Calculations on HfMoPt8 [P-1] (-1.2% [001] uniaxial strain) with PET-MAD-S 1.6 (machine-learned potential) yield a V/N of 15.6 Å^3/atom.
With revPBE+D3(BJ), we obtain for Al6N3PAs2 [Cm] (-3% [001] uniaxial strain) a V/N of 14.6 Å^3/atom.
With GGA-PBEsol, we obtain for CoZnOS [P3m1] a lattice constant a of 3.439 Å, a c-axis length of 5.707 Å, a calculated density of 4.898 g/cm^3 and an average nearest-neighbor distance ⟨d_NN⟩ of 2.041 Å.
With EAM (force field), we obtain for nickel [I4/mmm] a V/N of 10.9 Å^3/atom. When Ni (Fm-3m) is measured, the volume is 10.94 Å³/atom (diffraction).
With PBE+U, we obtain for Sr7Ni2MnO12 [C2] a heat of formation of -2.45 eV atom⁻¹.
With r²SCAN, we obtain for MoW2Se9 [Cmmm] a density of electronic states g(E) within roughly 0.4 eV on either side of the Fermi level of 0.730 states/eV per atom.
With GGA-PBEsol, we obtain for TaNbMoP3 [P3m1] ((0001) biaxial strain, ε_∥ = +2%, ε_⊥ = 0) an average nearest-neighbor distance ⟨d_NN⟩ of 2.511 Å, a minimum first-shell distance around Ta of 2.538 Å and a longest Ta–X distance (X = first-shell neighbor) of 2.543 Å.
Calculations on ordered Cd0.5Zn0.5S [R3m] with GGA-PBE (remark: without LO-TO splitting) yield a highest optical phonon frequency at Γ of 310 1/cm.
With GGA-PBEsol, we obtain for KAlSTe [Pmm2] (under 3 GPa pressure) a density of electronic states g(E) within roughly 0.2 eV on either side of the Fermi level of 0.035 states/eV per atom.
With LDA+U, we obtain for LiCdCoF6 [P-31c] (no spin) a theoretical direct gap E_g,dir of 2.788 eV.
Calculations on AgInSn2 [P-3m1] with PET-OMat-S (machine-learned potential) yield a V/N of 27.4 Å^3/atom.
With vdW-DF-cx, we obtain for TlIn2 [P6/mmm] (on the lattice of TlBi2) a density of electronic states g(E) within roughly 0.2 eV on either side of the Fermi level of 0.540 states/eV per atom and a mean Fermi velocity ⟨v_F⟩ of 9.045 10⁵ m/s.
With GGA-PBE, we obtain for ordered Hg0.5Zn0.5Se [R3m] a minimum optical phonon frequency ω_min at the Γ point (imaginary modes negative) of 25.75 1/cm.
With GGA-PBE, we obtain for tetragonal tin monophosphide (-2% (001) biaxial strain) a lattice constant a of 3.790 Å, a c-axis length of 6.179 Å, a calculated density of 5.600 g/cm^3, an average nearest-neighbor distance ⟨d_NN⟩ of 2.630 Å, a minimum first-shell distance around P of 2.630 Å and a longest P–X distance (X = first-shell neighbor) of 2.719 Å. Experiment gives SnP (GeP type, tetragonal, I4mm) a density of 5.68 g/cm³ (high-pressure phase quenched to ambient, powder X-ray diffraction). Experiment gives unstrained SnP (I4mm) a = 3.831, c = 5.963 Å.
Calculations on a 2D sheet of diantimony triselenide with HSE06@PBE yield a theoretical direct gap E_g,dir of 1.345 eV.
Calculations on SnMgO2 [P4mm] with PBE+D3(BJ) yield a V/N of 17.2 Å^3/atom.
Calculations on ordered CdSe0.25Te0.75 [P1] (Cm site ordering, fraction of unlike pairs = 42%) with PET-OMat-S (machine-learned potential) yield a V/N of 34.7 Å^3/atom.
Calculations on disilver oxide [Fm-3m] with GGA-PBEsol yield a calculated density of 8.526 g/cm^3, an average nearest-neighbor distance ⟨d_NN⟩ of 2.447 Å, a lattice constant a of 5.652 Å and a mean distance d_avg of the 4 nearest atoms from the Ag site of 2.447 Å. In experiments on Ag2O (Pn-3m), the density is 7.14 g/cm³ (298 K).
With WC+SOC, we obtain for platinum monosilicide [Pmmn] (constrained to the NiSi lattice) a density of electronic states g(E) within roughly 0.2 eV on either side of the Fermi level of 0.093 states/eV per atom.
Calculations on HfVO4 [P-421m] with SevenNet-l3i5 (machine-learned potential) yield a minimum optical phonon frequency ω_min at the Γ point (imaginary modes negative) of 95.62 1/cm.
Calculations on EuGe2-type calcium disilicide (-2.25% (11-20) biaxial strain) with MACE-MPA-0 (machine-learned potential) yield a V/N of 20.5 Å^3/atom. As measured, unstrained CaSi2 (P-3m1) has a volume of 22.25 Å³/atom (diffraction).
With r²SCAN, we obtain for ordered Nb0.5Ta0.5Al5 [R-3] a density of electronic states g(E) within roughly 0.4 eV on either side of the Fermi level of 0.280 states/eV per atom.
Calculations on Rb4KNaAu2O2 [P4/mmm] (-1.5% biaxial strain in the (001) plane) with GGA-PBEsol (remark: doubtful: the gap is so narrow that the bands may be inverted) yield a hole eff. mass (directional harmonic avg.) of 1.366 m0.
Calculations on Ag2PdPbO4 [I-4m2] with GGA-PBEsol yield a V/N of 13.4 Å^3/atom.
Calculations on ScInAl2O6 [R3] (-1% (11-20) biaxial strain) with GGA-PBEsol yield a strain component in the direction normal to (11-20) of 0.702 %.
With revPBE+D3(BJ), we obtain for SnGeSi2O8 [Pmmm] (+1% [010] uniaxial strain) an average electron effective mass of 0.28 m0.
Calculations on cubic perovskite KNiF3 [Pm-3m] (-2.4% uniaxial strain along [110]) with mBJ yield a net magnetic moment μ of 0.00 μ_B/atom.
With GGA-PBE, we obtain for ordered Ta0.25Nb0.75C [Pmmm] (+1.5% [001] uniaxial strain) a theoretical band gap E_g of 0.00 eV.
Calculations on VFeNiSi [I-4m2] (at 8 GPa) with GGA-PBE yield a volumetric strain of -3.493 %.
With GGA-PBE, we obtain for ordered Sc0.5Ga0.5N [P3m1] ([11-20], [0001] shear strain component = +1.8%) (remark: doubtful) a hole eff. mass (directional harmonic avg.) of 0.750 m0.
With HSE06@PBE, we obtain for tin(II) oxide [Cmc2_1] (under 2 GPa pressure) a theoretical band gap E_g of 1.75 eV. As measured, SnO (P4/nmm) at ambient pressure has a band gap of 0.7 eV (indirect, approximate).
With GGA-PBE, we obtain for Ni5Zn4Sn [P4/mmm] a V/N of 12.9 Å^3/atom.